Computed values

When Sb2S3 (Pnma) is measured, the volume is 24.25 Å³/atom (173 K, diffraction). When Sb2S3 (#43) is calculated with DFT (PBEsol), the atomic volume is 26.2 A^3/atom.
When Ti5Rh4Cu (#123) is calculated with PET-OMat-S (machine-learned potential), the atomic volume is 14.9 A^3/atom.
We ran r2SCAN meta-GGA on WTiP2 (#164) and found that its atomic volume is 14.7 A^3/atom.
When Lu2BaAs2 (#139) is calculated with PET-MAD-S 1.6 (machine-learned potential), the atomic volume is 28.8 A^3/atom.
When B5N3As2 (#44) is calculated with r2SCAN meta-GGA, the atomic volume is 8.7 A^3/atom.
We ran r2SCAN+rVV10 on V2WS6 (#148) and found that its atomic volume is 17.5 A^3/atom.
When W3N2 (R-3c) is calculated with HSE06 hybrid DFT, the atomic volume is 11.2 A^3/atom.
When ZrInCuSe3 (#11) is calculated with optB88-vdW, the atomic volume is 24.9 A^3/atom.
We ran HSE06 hybrid DFT on Cu3W2MoTi3Hf3 (#44) and found that its atomic volume is 16.3 A^3/atom.
When Pd2AuZn3 (P4/mmm) is calculated with DFT (PBEsol), the atomic volume is 14.3 A^3/atom.
When TiTa2Si2C5 (#156) (-4.5% biaxial strain in the (11-20) plane) is calculated with PET-OMAD-S (machine-learned potential), the atomic volume is 11.7 A^3/atom.
When ZnCd3Te4 (#160) is calculated with Stillinger-Weber (force field), the atomic volume is 32.4 A^3/atom.
When LuY3B4 (#8) (+1.6% biaxial strain in the (001) plane) is calculated with DFT (PBEsol), the atomic volume is 17.7 A^3/atom.
We ran optB88-vdW on NbAg2LiSe2S2 (#3) and found that its atomic volume is 28.5 A^3/atom.
When Ti6GaSi (P-6m2) is calculated with r2SCAN meta-GGA, the atomic volume is 15.8 A^3/atom.
When CdMgSSe (#156) (-0.5% biaxial strain in the (0001) plane) is calculated with DFT (PBEsol), the atomic volume is 25.2 A^3/atom.
We ran SevenNet-0 (machine-learned potential) on CrGaNb2O8 (C2/m) and found that its atomic volume is 13.3 A^3/atom.
When Ta4SiCN2 (#25) is calculated with r2SCAN meta-GGA, the atomic volume is 12.4 A^3/atom.
When chalcopyrite CdSiAs2 is calculated with HSE06 hybrid DFT, the atomic volume is 24.0 A^3/atom.
We ran HSE06 hybrid DFT on SnAgZr (#107) and found that its atomic volume is 21.0 A^3/atom.
When InMgCa (#129) is calculated with r2SCAN+SOC, the atomic volume is 27.8 A^3/atom.
When Ga3InS4Te2 (#1) is calculated with HSE06 hybrid DFT, the atomic volume is 27.5 A^3/atom.
When Cs2RbRhF6 (R-3) is calculated with PET-MAD-S 1.6 (machine-learned potential) (remark: doubtful), the atomic volume is 19.7 A^3/atom.
When V3TiO6 (#146) is calculated with r2SCAN+rVV10, the atomic volume is 10.1 A^3/atom.
When Al4NAs3 (#38) (+2% biaxial strain in the (010) plane) is calculated with DFT (PBEsol), the atomic volume is 19.6 A^3/atom.
Experiment gives unstrained TiS3 (P21/m) a volume of 18.12 Å³/atom (293 K, diffraction). We ran DFT-LDA on TiS3 (#63) (+1.5% biaxial strain in the (010) plane) and found that its atomic volume is 17.9 A^3/atom.
We ran HISS on CaGe2Ir2 (#139) and found that its atomic volume is 18.2 A^3/atom.
We ran DFT (PBEsol) on PtNiMo2Ti8 (#139) and found that its atomic volume is 15.3 A^3/atom.
When Si2C3 (#119) (at 5 GPa) is calculated with PET-OMat-S (machine-learned potential), the atomic volume is 9.3 A^3/atom.
When Sn2Ag4Se3STe2 (#1) is calculated with r2SCANh, the atomic volume is 29.1 A^3/atom.
Measurements on Te (P3121) at ambient pressure find a volume of 34.00 Å³/atom (diffraction). We ran HSE06 hybrid DFT on Te (#221) (at 3 GPa) and found that its atomic volume is 30.1 A^3/atom.
When CdSe (P63mc) is measured, the volume is 28.05 Å³/atom (diffraction). When zincblende CdSe is calculated with optB86b-vdW, the atomic volume is 29.1 A^3/atom.